Computed values

We ran PBE0@PBE on Li4YTaO6 (C2, #5) (under uniaxial strain of +0.8% in the [100] direction) and found that its theoretical smallest direct gap is 6.594 eV.
We ran DFT (PBE) on LiAgF2 (R-3m) (-3% uniaxial strain along [1-100]) and found that its volume is 12.4 Å³ per atom.
We ran r²SCAN+SOC on YF3 (yttrium(III) fluoride) (Pm-3m, #221) and found that its bulk modulus is 78 GPa.
We ran HSE06@PBE on Mo2S3Se (P-3m1, #164) and found that its theoretical band gap is 1.00 eV. Experiment gives Mo2S3Se (alloy, P63/mmc) an optical gap of 1.79 eV (1 layer, photoluminescence).
We ran rVV10 on WSnS3Te (P21/m) and found that its bulk modulus is 33 GPa.
When Ni6SbTe2 (I4mm, #107) (+1% (110) biaxial strain) is calculated with DFT-LDA, the density of states within about 0.2 eV of the Fermi level is 0.682 states/eV per atom, the energy relative to the unstrained cell is 1.481 meV/atom and the mean in-plane stress, positive in tension is 1.722 GPa.
We ran MACE-MPA-0 (machine-learned potential) on IrSn4 (Ccce, #68) (-0.75% (001) biaxial strain) and found that its energy relative to the unstrained cell is 1.014 meV/atom and its mean in-plane stress, positive in tension is -0.929 GPa.
When B82 Ni2In is calculated with DFT (PBEsol) (remark: doubtful), the density of states within about 0.2 eV of the Fermi level is 0.663 states/eV per atom.
When Ge2SnN4 (Cc) is calculated with DFT (PBEsol), the mean distance from the Sn site to its 4 nearest neighbours is 2.015 Å.
We ran DFT (PBE) on WMoO6 (Pmm2) (-1.5% uniaxial strain along [100]) and found that its uniaxial stress, positive in tension is -5.294 GPa.
When zinc blende scandium(III) nitride (at 4.5 gigapascals) is calculated with HSE06 hybrid DFT, the theoretical band gap is 3.64 eV. Experimentally, ScN (Fm-3m) at ambient pressure has a band gap of 0.9 eV.
We ran PW91 on SiO2 (P6222) (-2.25% uniaxial strain along [0001]) and found that its theoretical band gap is 5.64 eV. Measurements on unstrained SiO2 (hexagonal, P3121) find a band gap of 8.9 eV (direct).
We ran DFT (PBE) on a 2D sheet of CrSBr (chromium thiobromide) (uniaxially strained in-plane by -1.2%, normal to a shortest lattice vector) and found that its electron affinity is 5.32 eV.
When Pb3AsPO8 (R3m, #160) (at 4 gigapascals) is calculated with DFT-LDA, the electron effective mass is 0.58 electron masses.
We ran HSE06+D3(BJ) on In2Ga3As5 (R3m) and found that its theoretical smallest direct gap is 0.594 eV. When Ga0.6In0.4As (alloy, F-43m) is measured, the band gap is 0.9 eV (polycrystal, direct, n-type, extrapolated to 0 K, optical absorption).
When SiGe (R-3m, #166) (-1% (0001) biaxial strain) is calculated with revPBE, the theoretical smallest direct gap is 0.522 eV.